Benchmark for (NH4)2CdNi(SCN)6 (P21/c)

Volume: calculated: r²SCAN+rVV10 14.61 Å³/atom | measured: 15.02 Å³/atom (90 K, diffraction)